With HSE06@PBE, we obtain for the (110) surface of 3C-silicon carbide [F-43m, No. 216] (H-capped slab of thickness 9.3 Å) a calculated Eg^dir of 2.982 eV. When bulk SiC (3C, F-43m) is measured, the smallest direct gap is 6.0 eV (298 K). With PBEsol, we obtain for the (001) surface of monoclinic BiGaO₃ [C2/m, No. 12] (20.7 Å slab) a calculated Eg^dir of 1.815 eV. With r2SCAN, we obtain for rhombohedral MgO₂Zn [R3m, No. 160] a calculated Eg^dir of 2.121 eV. Experiment gives MgO2Zn (alloy, P63mc) a band gap of 4.5 eV (film). Calculations on monoclinic S₃Se₂TeW₃ [Cm, No. 8] with HSE06@PBE yield a calculated Eg^dir of 1.581 eV.